Calculated properties

tetragonal iron orthovanadate [#82] by r2SCAN+U -> max. atomic moment 3.78 μB, saturation magnetization 0.00 T, energy by which FM order is favored over the best competing order -19.4 meV per magnetic atom [lab value: FeVO4 (P-1): ordered moment = 4.51 μB (for Fe, the largest of three sites, along the ellipse's major axis, at 2 K, by neutron diffraction)]
monoclinic Rb₂LiNiF₆ [#12] by r2SCAN+U (remark: the magnetic order is undecided) -> max. atomic moment 1.75 μB, saturation magnetization 0.07 T, energy by which FM order is favored over the best competing order 0.0 meV per magnetic atom
triclinic RbCrI₃ [#2] by DFT-r2SCAN -> max. atomic moment 3.71 μB, saturation magnetization 0.00 T, energy by which FM order is favored over the best competing order -4 meV per magnetic atom
cubic Cs₂ReI₆ [#225] by DFT-PBE -> max. atomic moment 2.03 μB, saturation magnetization 0.00 T, energy by which FM order is favored over the best competing order -15 meV per magnetic atom
CoUO4 [Imma] by r2SCAN+U (remark: the magnetic order is undecided) -> max. atomic moment 2.57 μB, saturation magnetization 0.47 T, energy by which FM order is favored over the best competing order 0.0 meV per magnetic atom
monoclinic Cs₄NiO₂Br₃ [#11] by r2SCAN+U (remark: the magnetic order is undecided) -> max. atomic moment 0.82 μB, saturation magnetization 0.03 T, energy by which FM order is favored over the best competing order 0.0 meV per magnetic atom
orthorhombic manganic chloride [#70] by r2SCAN+U -> max. atomic moment 3.74 μB, saturation magnetization 0.00 T, energy by which FM order is favored over the best competing order -15 meV per magnetic atom
AgPtF6 [P-1] by DFT-HSE06 -> max. atomic moment 0.63 μB, saturation magnetization 0.00 T, energy by which FM order is favored over the best competing order 0.0 meV per magnetic atom
orthorhombic TiMn₄Cu₂Sn [#38] by r2SCAN+rVV10 -> max. atomic moment 3.64 μB, saturation magnetization 1.26 T, abs(P(EF)) 25 %
monoclinic CeNi₂Bi₂ [#12] by DFT-PBE -> max. atomic moment 0.46 μB, saturation magnetization 0.00 T, abs(P(EF)) 0.0 %, energy by which FM order is favored over the best competing order -498 meV per magnetic atom
tetragonal LiFePdF₆ [#102] by DFT-r2SCAN -> max. atomic moment 3.99 μB, saturation magnetization 0.33 T, energy by which FM order is favored over the best competing order 0.6 meV per magnetic atom
NiCrO3 [R-3] by r2SCAN+U -> max. atomic moment 2.06 μB, abs(P(EF)) 100 %